{"formula": "ordered Cd0.5Zn0.5O", "sg": "#160", "xc": "MACE-MPA-0 (machine-learned potential)", "volume [Å³/atom]": 15}
{"formula": "TiTaN2", "sg": "#187", "xc": "MACE-MPA-0 (machine-learned potential)", "volume [Å³/atom]": 10}
{"formula": "beta-moly disilicide", "sg": "#180", "case": "biaxially strained by +2% in the (0001) plane", "measured": "unstrained MoSi2 (I4/mmm): volume = 13.42 Å³/atom (diffraction)", "xc": "PBE", "volume [Å³/atom]": 14}
{"formula": "VTaSi2", "sg": "#166", "xc": "PBE", "volume [Å³/atom]": 16}
{"formula": "Cd5ZnS5Se", "sg": "#156", "xc": "PET-OMAD-S (machine-learned potential)", "volume [Å³/atom]": 24}
{"formula": "ordered Sn0.125Si0.875C", "sg": "#156", "case": "[11-20] axis strained uniaxially by -1.5%", "xc": "GFN1-xTB (tight binding)", "volume [Å³/atom]": 11}
{"formula": "SnPbGe2Si16", "sg": "#6", "case": "biaxially strained by +4.5% in the (001) plane", "xc": "GFN1-xTB (tight binding)", "volume [Å³/atom]": 25}
{"formula": "AgAl", "sg": "R-3m", "case": "-2% uniaxial strain along [1-100]", "xc": "EAM (force field)", "volume [Å³/atom]": 17}
{"formula": "elemental iron", "sg": "#225", "measured": "volume = 11.58 Å³/atom (diffraction)", "xc": "PBEsol", "volume [Å³/atom]": 10}
{"formula": "Cd5SSe2Te2", "sg": "R3m", "case": "+1% uniaxial strain along [0001]", "xc": "SevenNet-0 (machine-learned potential)", "volume [Å³/atom]": 32}
{"formula": "InAuO", "sg": "#111", "xc": "SevenNet-l3i5 (machine-learned potential)", "volume [Å³/atom]": 20}
{"formula": "GaB4N5", "sg": "#160", "case": "biaxially strained by +1% in the (10-10) plane", "xc": "GFN1-xTB (tight binding)", "volume [Å³/atom]": 7}
{"formula": "ordered In0.5Al0.5As0.5Sb0.5", "sg": "#160", "xc": "PBE+D3", "volume [Å³/atom]": 29}
{"formula": "Li2TaNbO6", "sg": "R3", "xc": "PET-OMAD-S (machine-learned potential)", "volume [Å³/atom]": 11}
{"formula": "Ni4AgCuSn2", "sg": "#166", "case": "biaxially strained by +1.6% in the (0001) plane", "xc": "PET-OMat-S (machine-learned potential)", "volume [Å³/atom]": 14}
{"formula": "CsCl-type rubidium iodide", "case": "biaxially strained by +1% in the (001) plane", "measured": "unstrained RbI (Fm-3m): volume = 49.21 Å³/atom (diffraction)", "xc": "PBEsol", "volume [Å³/atom]": 42}
{"formula": "LiGdOS", "sg": "#129", "case": "biaxially strained by +1% in the (001) plane", "xc": "MACE-MPA-0 (machine-learned potential)", "volume [Å³/atom]": 17}
{"formula": "tungsten disulphide", "sg": "#194", "case": "biaxially strained by +2.4% in the (0001) plane", "measured": "unstrained WS2 (P63/mmc): volume = 17.68 Å³/atom (diffraction)", "xc": "PET-MAD-S 1.6+D3(BJ) (machine-learned potential)", "volume [Å³/atom]": 19}
{"formula": "WSiC2", "sg": "#115", "xc": "PET-MAD-S 1.6 (machine-learned potential)", "volume [Å³/atom]": 12}
{"formula": "Nb2Se5", "sg": "#55", "xc": "MACE-MPA-0 (machine-learned potential)", "volume [Å³/atom]": 30}
{"formula": "AuFeOSe", "sg": "#67", "xc": "SevenNet-0 (machine-learned potential)", "volume [Å³/atom]": 20}
{"formula": "ordered Sn0.5Si2Ge1.5C", "sg": "#8", "xc": "MACE-MPA-0 (machine-learned potential)", "volume [Å³/atom]": 18}
{"formula": "TaW3Ag", "sg": "#8", "xc": "EAM (force field)", "volume [Å³/atom]": 17}
{"formula": "InB2N2P", "sg": "#156", "xc": "r²SCAN+D3(BJ)", "volume [Å³/atom]": 10}